Calculated properties

Formula & Space group & Case & experiment & Functional & Remark & Result \\
\hline
trigonal Al₃As₂Sb & P3m1, #156 & biaxially strained by +0.5% in the (0001) plane & - & SevenNet-0+D3(BJ) (machine-learned potential) & without LO-TO splitting & highest-frequency Γ mode without LO–TO splitting 340 cm⁻¹ \\
2H-SiC & P6₃mc, #186 & biaxially strained by +1.6% in the (101̄0) plane & unstrained SiC (3C, F-43m): smallest direct gap 6.0 eV (298 K) & revTPSS & - & calculated min. direct gap 3.825 eV \\
monoclinic ZrTi₃O₈ & Cm, #8 & under 20 GPa & - & HSE & - & calculated band-gap energy 3.94 eV \\
monoclinic TiTaNbN₃ & C2/c, #15 & - & - & r²SCAN & - & E_f -1.42 eV per atom \\
orthorhombic Hf₂ZrTiO₈ & C222, #21 & +3.6% biaxial strain parallel to (001), zero out-of-plane strain & - & HSE06+D3(BJ)-ATM & - & calculated min. direct gap 4.447 eV \\
hexagonal BaAu₅ & P6/mmm, #191 & - & band gap 0 eV (a metal, no gap) & GGA-PBE & - & calculated band-gap energy 0.00 eV \\
cubic perovskite PbZrO₃ & - & - & - & HSE & - & calculated band-gap energy 3.47 eV \\
monoclinic In₃Ga₂AlP₆ & Cm, #8 & -1% [100] uniaxial strain & - & r²SCAN & - & unit-cell edge length a 13.23 Å; unit-cell edge length b 4.021 Å; c 11.38 Å; crystallographic density D_x 4.223 g/cm3; average nearest-neighbor distance ⟨d_NN⟩ 2.402 Å; minimum distance from Ga to its nearest neighbors 2.343 Å \\
Al3InN4 & Cmmm & - & - & LDA & - & crystallographic density D_x 5.703 g/cm3; average nearest-neighbor distance ⟨d_NN⟩ 2.048 Å; unit-cell edge length a 5.933 Å; unit-cell edge length b 8.372 Å; c 2.952 Å; average Al-site bond length (6 nearest neighbors) 2.064 Å \\
rock-salt SnSe & Fm-3m & - & - & GGA-PBE & doubtful: it includes the strain energy of another functional's geometry & structural energy difference relative to the Pnma form -2.66 meV per atom \\
SnGe3Si12 & Cm & - & - & PET-MAD-S 1.6 (machine-learned potential) & - & lowest optical-branch frequency at the BZ center (negative for an imaginary mode) 67.65 cm⁻¹ \\
rocksalt GeSe & - & - & GeSe (Pnma): volume 22.91 Å³/atom (diffraction) & LDA & - & volume 21.0 Å³ per atom \\
CoPtNi2 & P2/m & - & - & GGA-PBE & - & E_f -0.03 eV per atom \\
orthorhombic NbMoS₄ & Pmma, #51 & under 2 GPa & - & GGA-PBEsol & doubtful & density of electronic states g(E) within roughly 0.4 eV on either side of the Fermi level 0.463 states/eV per atom \\
monoclinic CuMn₂BiSe₄ & Cm, #8 & - & - & LDA & - & calculated min. direct gap 0.690 eV \\
cubic Mg₂HfZrO₆ & Fm3̄m, #225 & - & - & LAK & - & calculated band-gap energy 1.50 eV \\